DFT results

* orthorhombic CdZnSn2Sb4 (Aem2, #39): DFT-PBE D(E) averaged from about 0.4 eV below to about 0.4 eV above EF 0.141 states/eV per atom, energy relative to the I-4 ordering 16.93 meV/atom
* eta-Fe5Si3, -2.4% biaxial strain in the (0001) plane: DFT (LDA) D(E) averaged from about 0.4 eV below to about 0.4 eV above EF 0.858 states/eV per atom, spin polarization around the Fermi energy -39.38 %, maximum atom-resolved spin moment 1.746 μB; vs experimental value: unstrained Fe5Si3 (Mn5Si3 type, P63/mcm): ordered moment 1.05 μB (for Fe, one of two inequivalent Fe sites)
* orthorhombic Hf3NbO8 (Amm2, #38): WC (remark: doubtful: the average over energy may be far from the value at the Fermi level itself, and can even change the other way) D(E) averaged from about 0.4 eV below to about 0.4 eV above EF 0.311 states/eV per atom
* hexagonal ScFeGe (P-62m, #189), no spin: DFT-PBE D(E) averaged from about 0.4 eV below to about 0.4 eV above EF 0.837 states/eV per atom, total energy with respect to the ferromagnetically initialised solution 84.96 meV per Fe atom
* WN (P63mc), +2% uniaxial strain along [0001]: DFT (LDA) D(E) averaged from about 0.4 eV below to about 0.4 eV above EF 0.419 states/eV per atom
* Ta6Co7 mu phase, +2.25% shear strain between [11-20] and [1-100]: DFT-PBEsol D(E) averaged from about 0.4 eV below to about 0.4 eV above EF 1.117 states/eV per atom, elastic strain energy 2.711 meV/atom, shear stress 2.941 GPa
* orthorhombic Fe3Ni3O8 (Imm2, #44), -1.6% uniaxial strain along [001]: DFT-PBEsol (remark: doubtful) D(E) averaged from about 0.4 eV below to about 0.4 eV above EF 0.574 states/eV per atom, spin polarization around the Fermi energy -85.64 %, maximum atom-resolved spin moment 3.105 μB, elastic strain energy 0.942 meV/atom, applied uniaxial stress (σ > 0 for tension) -2.138 GPa
* monoclinic NbW3Se6Te2 (Pm, #6), +1.6% uniaxial strain along [010], other dimensions held: PBE+D3(BJ) (remark: doubtful) D(E) averaged from about 0.4 eV below to about 0.4 eV above EF 0.274 states/eV per atom
* orthorhombic HfTaCN (Pmn2_1, #31): DFT-PBEsol D(E) averaged from about 0.4 eV below to about 0.4 eV above EF 0.573 states/eV per atom, energy per atom referenced to the P3m1-ordered phase with 25% unlike pairs -8.122 meV/atom
* orthorhombic Zn3Ge3P4I4 (Imm2, #44): DFT-PBE D(E) averaged from about 0.4 eV below to about 0.4 eV above EF 0.323 states/eV per atom
* monoclinic TiVO4 (Pc, #7), +2.25% shear strain between [001] and [010]: DFT-PBEsol D(E) averaged from about 0.4 eV below to about 0.4 eV above EF 0.378 states/eV per atom, spin polarization around the Fermi energy 82.19 %, maximum atom-resolved spin moment 0.972 μB, elastic strain energy 2.523 meV/atom, shear stress 3.601 GPa
* pyrite-type palladium diselenide: r2SCAN+rVV10 D(E) averaged from about 0.4 eV below to about 0.4 eV above EF 0.540 states/eV per atom
* orthorhombic PbRuSe4 (Cmmm, #65): DFT-PBE D(E) averaged from about 0.4 eV below to about 0.4 eV above EF 1.164 states/eV per atom
* tetragonal AuAg9In2 (P4/mmm, #123), -1.2% biaxial strain in the (100) plane: DFT (LDA) (remark: doubtful) D(E) averaged from about 0.4 eV below to about 0.4 eV above EF 0.256 states/eV per atom
* Na2OsS4 (P-62m): DFT-PBEsol D(E) averaged from about 0.4 eV below to about 0.4 eV above EF 0.669 states/eV per atom
* monoclinic InGaNAs (Pm, #6), -0.5% biaxial strain in the (001) plane: DFT-PBE D(E) averaged from about 0.4 eV below to about 0.4 eV above EF 0.117 states/eV per atom, elastic strain energy 0.508 meV/atom, average of the two in-plane principal stresses (tension taken as positive) -0.767 GPa
* orthorhombic PdNi3GeSi (Pmma, #51): revPBE D(E) averaged from about 0.4 eV below to about 0.4 eV above EF 0.587 states/eV per atom
* In (R-3m): DFT-PBE (remark: doubtful) D(E) averaged from about 0.4 eV below to about 0.4 eV above EF 0.452 states/eV per atom
* L10 CoPt (P4/mmm), spins alternating (100) planes: rSCAN D(E) averaged from about 0.4 eV below to about 0.4 eV above EF 0.757 states/eV per atom, maximum atom-resolved spin moment 2.051 μB; vs experimental value: CoPt (P4/mmm): ordered moment 1.7 μB (for Co, on a powder)
* trigonal Zr10Sn7 (P-31m, #162): BLYP D(E) averaged from about 0.4 eV below to about 0.4 eV above EF 0.673 states/eV per atom
* Sn5Ge3Pb4 (P3m1): DFT-PBEsol D(E) averaged from about 0.4 eV below to about 0.4 eV above EF 0.252 states/eV per atom
* orthorhombic TiVSi2 (Pmm2, #25), -1.2% biaxial strain in the (010) plane: DFT-r2SCAN D(E) averaged from about 0.4 eV below to about 0.4 eV above EF 0.630 states/eV per atom, elastic strain energy 2.107 meV/atom, average of the two in-plane principal stresses (tension taken as positive) -2.013 GPa
* rhombohedral iron(II) selenide (R-3m, #166): DFT-PBEsol D(E) averaged from about 0.4 eV below to about 0.4 eV above EF 0.772 states/eV per atom, maximum atom-resolved spin moment 2.747 μB
* tetragonal HfFe2AlSb (P4mm, #99), on the lattice of HfFe2InSb: DFT-PBE D(E) averaged from about 0.4 eV below to about 0.4 eV above EF 0.729 states/eV per atom, maximum atom-resolved spin moment 2.628 μB
* C14 ScFe2 (P63/mmc), on the lattice of TaFe2: DFT-PBE D(E) averaged from about 0.4 eV below to about 0.4 eV above EF 0.926 states/eV per atom, spin polarization around the Fermi energy 3.52 %, maximum atom-resolved spin moment 1.436 μB
* VMn (Pm-3m): DFT-PBE D(E) averaged from about 0.4 eV below to about 0.4 eV above EF 0.504 states/eV per atom
* orthorhombic silver metagermanate (Pmmn, #59): PBE+D3(BJ) (remark: doubtful) D(E) averaged from about 0.4 eV below to about 0.4 eV above EF 0.103 states/eV per atom
* tetragonal bilayer strontium ruthenate (I4/mmm, #139): DFT-PBE D(E) averaged from about 0.4 eV below to about 0.4 eV above EF 0.387 states/eV per atom, spin polarization around the Fermi energy -28.71 %
* monoclinic PdAu3Sn2 (C2/m, #12), +1.5% biaxial strain in the (001) plane: WC D(E) averaged from about 0.4 eV below to about 0.4 eV above EF 0.391 states/eV per atom
* hexagonal tantalum(IV) sulfide (P6_3mc, #186), on the lattice of TaSe2: PW91 (remark: doubtful) D(E) averaged from about 0.4 eV below to about 0.4 eV above EF 0.652 states/eV per atom
* hexagonal LaZn2B (P6_222, #180): DFT-PBE D(E) averaged from about 0.4 eV below to about 0.4 eV above EF 0.552 states/eV per atom
* orthorhombic TaNbW2S8 (Pmm2, #25), +1.5% biaxial strain in the (010) plane: DFT (LDA) D(E) averaged from about 0.4 eV below to about 0.4 eV above EF 0.413 states/eV per atom